Simulation summary

| compound | symmetry | method | remark | theoretical band gap E_g [eV] | experimental value |
|---|---|---|---|---|---|
| hexagonal NaPbSb | P63mc, #186 | r2SCAN+rVV10 | - | 0.08 | - |
| tetragonal MgHg2ZnS4 | I-42m, #121 | HSE06 | - | 1.82 | - |
| tetragonal SrPtN | P42/mmc, #131 | rev-vdW-DF2 | - | 0.00 | - |
| NbWO2F6 | Cm | r2SCAN+rVV10 | - | 0.00 | - |
| ZnUO4 | R-3m | HSE06 | - | 3.96 | - |
| monoclinic Sn2SI2 | C2/m, #12 | HSE06 | - | 2.36 | - |
| rhombohedral RbNa3TiS4 | R3m, #160 | DD-RSH-CAM with spin-orbit coupling | - | 5.78 | - |
| trigonal CsKTeO3 | P-3m1, #164 | HSE06 | - | 4.68 | - |
| tetragonal PrNi4Sn2 | I4/mcm, #140 | r²SCAN | 4f levels left out | 0.00 | - |
| RbPN2 | I-42d | HSE06 | - | 4.48 | - |
| hexagonal AcRh3B2 | P6/mmm, #191 | r²SCAN | - | 0.00 | - |
| triclinic ZrSCl6 | P-1, #2 | HSE06 | - | 3.79 | - |
| AgIr2S4 | Fd-3m | PBEsol | - | 0.00 | - |
| tetragonal Hf2TaAgCd | I4mm, #107 | r²SCAN | - | 0.00 | - |
| orthorhombic Tl4ZnCl6 | Pmn21, #31 | HSE06 | - | 3.68 | - |
| tetragonal Hg2SeBr2 | I-4m2, #119 | HSE06 | - | 1.32 | - |
| defect chalcopyrite HgGa2Se4 | - | GW (G0W0 from r2SCAN) | - | 2.13 | band gap = 2.08 eV (experimental column of Table 2) |
| monoclinic Hg4SiSe6 | Cc, #9 | r2SCAN+rVV10 | - | 0.32 | - |
| orthorhombic ZrPdSi | Pnma, #62 | r²SCAN | - | 0.00 | - |
| tetragonal RbLi2AcF6 | P4/mmm, #123 | HSE06 | - | 8.69 | - |
| cubic Ra2BiSbO6 | Fm-3m, #225 | HSE06 | - | 2.68 | - |
| tetragonal Th5Sc2Ir3 | P4/mbm, #127 | r²SCAN | - | 0.00 | - |
| tetragonal LiI3 | P42/m, #84 | HSE06 | - | 2.13 | - |
| monoclinic LiGaBr4 | P21/c, #14 | r2SCAN+rVV10 | - | 3.97 | - |